Computed values

[PBEsol] O5Ta2(010) surface in Pmmn, 19.5 Å film: CBM depth below vacuum = 4.75 eV [experiment: O5Ta2 (phase not stated): electron affinity 3.3 eV]
[rev-vdW-DF2] Ge4SSe3 in Pmc2_1, 2D sheet, 1 layer: CBM depth below vacuum = 3.52 eV
[HSE06@PBE] orthorhombic BaCl2(010) surface, 9.4 Å film: CBM depth below vacuum = 1.52 eV
[HSE06@PBE] Si(111) surface, 12.6 Å film, hydrogen-capped: CBM depth below vacuum = 3.50 eV
[r2SCAN+rVV10] BrClN2Ti2 in Pmm2, 2D sheet, 1 layer (remark: doubtful): CBM depth below vacuum = 5.57 eV
[HSE06@PBE] wurtzite AlAs(10-10) surface, 3.5 Å film: CBM depth below vacuum = 2.85 eV [experiment: AlAs (F-43m): electron affinity 3.5 eV (300 K)]
[PBEsol] Al2AsP(11-20) surface in P3m1, 3.9 Å film: CBM depth below vacuum = 3.81 eV
[HSEsol] 4H-SZn(10-10) surface, 16.7 Å film: CBM depth below vacuum = 3.69 eV [experiment: SZn (phase not stated): electron affinity 3.82 eV (300 K)]
[LAK] Mg2CdZnS4 in R-3m, (11-20) surface, 7.4 Å film: CBM depth below vacuum = 3.91 eV
[PBE0@PBE] Pb2SSe(110) surface in P4/mmm, 6.1 Å film: CBM depth below vacuum = 2.51 eV
[HSE06] chalcopyrite CuInTe2(110) surface, 6.5 Å film: CBM depth below vacuum = 4.43 eV
[revTPSS] NaCl-type CaSe(110) surface, 8.4 Å film: CBM depth below vacuum = 2.30 eV [experiment: CaSe (Fm-3m): electron affinity 2.32 eV (temperature dependence of conductivity and thermionic emission)]
[PBE0@PBE] B1 SSr(110) surface, 6.4 Å film: CBM depth below vacuum = 1.81 eV
[LDA] Sb4Se3Te3 in C2/m, 2D sheet, 1 layer: CBM depth below vacuum = 4.81 eV
[rVV10] AlBN2, 2D sheet: CBM depth below vacuum = 2.21 eV
[PBE+D3(BJ)] SSb6Te8 in C2/m, 2D sheet, 1 layer: CBM depth below vacuum = 4.26 eV
[LDA] GeSiSn2(11-20) surface in P3m1, 8.6 Å film, hydrogen-capped: CBM depth below vacuum = 3.74 eV
[r²SCAN] CGeSi2(11-20) surface in P3m1, 6.9 Å film: CBM depth below vacuum = 4.46 eV
[PW91] cubic GeMg2(111) surface, 7.3 Å film: CBM depth below vacuum = 2.66 eV
[HSE06@PBE] GaInS3(10-10) surface in R32, 7.4 Å film: CBM depth below vacuum = 4.79 eV
[WC] PbSe in Cmcm, sheet, 2 layers: CBM depth below vacuum = 3.45 eV [experiment: PbSe (Fm-3m): electron affinity 4.2 eV]
[PBE] BSb, 2D sheet: CBM depth below vacuum = 4.18 eV
[PBEsol+D3(BJ)] S3Sb4Se3 in P2/m, 2D sheet, 1 layer: CBM depth below vacuum = 5.05 eV
[PBEsol] GaAlSb2 in R3m, (11-20) surface, 13.2 Å film: CBM depth below vacuum = 4.07 eV
[HSE06@PBE] MoSTe in P-3m1, 2D sheet, 4 layers: CBM depth below vacuum = 4.76 eV
[r2SCAN+D3(BJ)+SOC] Bi2SSeTe in R3m, sheet, 1 layer (remark: doubtful): CBM depth below vacuum = 5.35 eV
[PBE] AsGa3Sb2(010) surface in Imm2, 12.9 Å film: CBM depth below vacuum = 4.23 eV
[PBE] ScAlN2 in R-3m, (10-10) surface, 3.5 Å film: CBM depth below vacuum = 2.72 eV
[r2SCAN+rVV10] GeSi3 in R3m, (11-20) surface, 7.8 Å film, hydrogen-capped: CBM depth below vacuum = 3.40 eV
[WC] Hf2S6Ti in C2/m, 2D sheet, 2 layers: CBM depth below vacuum = 5.64 eV
[LDA] MoTe2, sheet: CBM depth below vacuum = 3.94 eV
[HSE06@PBE] sinoite (N2OSi2), (110) surface plane, 18.7 Å film: CBM depth below vacuum = 2.37 eV